Simulation summary

## CdZnTe2 in #160
PBEsol results
volume: 31 Å³/atom

## Pb2TiSnO6 in Pmm2
PBEsol results
volume: 13 Å³/atom

## AlB3N4 in #25, under 1 GPa pressure
GFN1-xTB (tight binding) results
volume: 11 Å³/atom

## Cd2SnMgO4 in Pmm2
PBE results
volume: 16 Å³/atom

## Al3BP3Sb in P3m1
PBEsol results
volume: 20 Å³/atom

## Ge5S3Te2 in I4/mmm
PBE results
volume: 23 Å³/atom

## Ti3C2Si in #194, ε_biax = +1.6% in the (0001) plane
LDA results
volume: 12 Å³/atom
lab value: unstrained Ti3C2Si (P63/mmc): volume 11.96 Å³/atom (diffraction)

## CdHgSTe in #156, uniaxial strain ∥ [0001]: +0.5%
r²SCAN+SOC results
volume: 30 Å³/atom

## CsPbBrCl2 in P4/mmm, -3% biaxial strain in the (100) plane
MACE-MPA-0 (machine-learned potential) results
volume: 38 Å³/atom

## ScIn3N4 in #8
PET-MAD-S 1.6 (machine-learned potential) results
volume: 15 Å³/atom

## YSc2N3 in #12
LDA results
volume: 12 Å³/atom

## In2TeS in #69
PET-MAD-S 1.6 (machine-learned potential) results
volume: 30 Å³/atom

## antifluorite Ca2Ge
r2SCAN results
volume: 31 Å³/atom
lab value: Ca2Ge (P63mc): volume 31.39 Å³/atom (diffraction)

## Co in #225, FM
PBEsol results
volume: 10 Å³/atom
lab value: Co (Fm-3m): volume 11.17 Å³/atom (diffraction)

## NbW3Se8 in #25, uniaxial strain ∥ [100]: -3%
r²SCAN+D3(BJ) results
volume: 20 Å³/atom

## LaLuO3 in #156
MACE-MPA-0+D3(BJ) (machine-learned potential) results
volume: 14 Å³/atom

## InGaCuO4 in R3m, -2% uniaxial strain along [0001]
PBEsol results
volume: 12 Å³/atom

## rhombohedral BaTiO3, ε_biax = +0.8% in the (10-10) plane
rigid-ion Morse (force field) results
volume: 13 Å³/atom
lab value: unstrained BaTiO3 (R3m): volume 12.84 Å³/atom (diffraction)

## InAlN2 in #156
PET-MAD-S 1.6 (machine-learned potential) results
volume: 13 Å³/atom

## Cd2NbC2 in #44
PET-OMat-S (machine-learned potential) results
volume: 19 Å³/atom

## LiSbS2 in #47, under 2 GPa pressure
PBEsol results
volume: 21 Å³/atom

## Co3Pb2S2 in #166
AM05 results
volume: 16 Å³/atom

## W2MoN3 in P-6m2
PBE results
volume: 10 Å³/atom

## In3Sn2 in #69
SevenNet-0 (machine-learned potential) results
remark: doubtful: it relaxed to a cell whose proportions differ from the given one's by over 8%
volume: 28 Å³/atom

## WMoO6 in #123, under 10 GPa pressure
PBE results
volume: 14 Å³/atom

## CSi7 in #8, ε_biax = -0.75% in the (001) plane
PET-OMat-S (machine-learned potential) results
volume: 17 Å³/atom

## TaNbN2 in #164, ordered, space group P-3m1, 12% unlike pairs
PBEsol results
volume: 10 Å³/atom

## PtNiAl4 in #97
MACE-MPA-0 (machine-learned potential) results
volume: 15 Å³/atom

## wurtzite AlSb, uniaxial strain ∥ [0001]: -0.75%
r2SCAN results
volume: 29 Å³/atom
lab value: unstrained AlSb (F-43m): volume 28.86 Å³/atom (diffraction)

## Sm3Y3V3Fe20 in #160
PBE results
volume: 15 Å³/atom

## alpha-MoSi2, under 8 GPa pressure
PBEsol results
volume: 13 Å³/atom
lab value: MoSi2 (I4/mmm) at ambient pressure: volume 13.42 Å³/atom (diffraction)

## Cs3Na2Br5 in #139
PBEsol results
volume: 40 Å³/atom